Q: What does rSCAN give for Ti₂WAl₂ (space group C2/m) (+2.4% biaxial strain in (001), no Poisson relaxation)?
A: The density of electronic states g(E) within roughly 0.2 eV on either side of the Fermi level is 0.714 states/eV per atom.

Task: estimate the GGA-PBEsol result for Pt₂NiAuAl₆ (space group P3m1).
Answer: density of electronic states g(E) within roughly 0.2 eV on either side of the Fermi level 0.195 states/eV per atom

Task: estimate the r²SCAN result for Zr4NiGaN2 (space group P-6m2).
Answer: density of electronic states g(E) within roughly 0.2 eV on either side of the Fermi level 0.687 states/eV per atom

Q: What does GGA-PBEsol give for Cd₃PbS₄ (space group Pm-3m)?
A: The density of electronic states g(E) within roughly 0.2 eV on either side of the Fermi level is 0.130 states/eV per atom, the Hill-averaged shear modulus G_H is 32.92 GPa, the Hill-averaged Young's modulus is 86.07 GPa, the elastic stiffness constant C11 is 134.1 GPa, the elastic stiffness constant C12 is 44.55 GPa and the elastic stiffness constant C44 is 26.76 GPa.

Task: estimate the HSE12s result for CoAl2 (space group Fm-3m).
Answer: density of electronic states g(E) within roughly 0.2 eV on either side of the Fermi level 0.471 states/eV per atom and mean magnitude of the group velocity on the Fermi surface 7.953 10⁵ m/s

Q: What does PBEsol+SOC give for Ru2CoAl2 (space group I4/mmm)?
A: The density of electronic states g(E) within roughly 0.2 eV on either side of the Fermi level is 0.839 states/eV per atom, the largest atomic spin magnetic moment is 1.891 Bohr magnetons and the largest magnitude of the atomic orbital moment μ_L is 0.100 Bohr magnetons.

Task: estimate the rVV10 result for VReSe₄ (space group Cm).
Answer: density of electronic states g(E) within roughly 0.2 eV on either side of the Fermi level 0.369 states/eV per atom

Task: estimate the AM05 result for ordered TiSi₀.₅Ge₀.₅ (space group Pmc2₁).
Answer: density of electronic states g(E) within roughly 0.2 eV on either side of the Fermi level 0.288 states/eV per atom

Q: What does GGA-PBEsol give for Fe2B (space group I4/mcm)?
A: The density of electronic states g(E) within roughly 0.2 eV on either side of the Fermi level is 0.836 states/eV per atom, the spin polarisation in the vicinity of the Fermi level is -11.33 %, the largest atomic spin magnetic moment is 1.683 Bohr magnetons, the E_MAE (easy axis > 0) is 0.040 meV/atom, the uniaxial magnetocrystalline anisotropy constant K_u (positive for easy axis) is 0.749 MJ/m³ and the local orbital moment on the most magnetic species is 0.038 Bohr magnetons.
In the lab, it shows an ordered moment of 1.9 μB (tetragonal CuAl2-type, for Fe) and a magnetic anisotropy constant of 0.43 MJ/m³ (magnitude only).

Task: estimate the r²SCAN result for TaNbN2 (space group P-3m1).
Answer: density of electronic states g(E) within roughly 0.2 eV on either side of the Fermi level 0.263 states/eV per atom and mean magnitude of the group velocity on the Fermi surface 4.372 10⁵ m/s

Q: What does HSE give for BaRh₂Sn (space group Pmmn)?
A: The density of electronic states g(E) within roughly 0.2 eV on either side of the Fermi level is 0.391 states/eV per atom and the E − E(R-3m) is 18.92 meV/atom.

Q: What does r²SCAN give for Ga2As2Se3Te3 (space group P2/m)?
A: The density of electronic states g(E) within roughly 0.2 eV on either side of the Fermi level is 0.270 states/eV per atom.

Task: estimate the LDA result for Nb₃Ru (space group Pm-3n).
Answer: density of electronic states g(E) within roughly 0.2 eV on either side of the Fermi level 0.733 states/eV per atom

Q: What does vdW-DF give for NbVBr6 (space group Fm-3m)?
A: The density of electronic states g(E) within roughly 0.2 eV on either side of the Fermi level is 0.555 states/eV per atom, the spin polarisation in the vicinity of the Fermi level is -90.11 % and the largest atomic spin magnetic moment is 2.659 Bohr magnetons.

Task: estimate the r²SCAN result for Cu6NAsBi2 (space group Fm-3m).
Answer: density of electronic states g(E) within roughly 0.2 eV on either side of the Fermi level 0.803 states/eV per atom

Q: What does LDA give for Au3Pd4 (space group I4/mmm)?
A: The density of electronic states g(E) within roughly 0.2 eV on either side of the Fermi level is 1.056 states/eV per atom.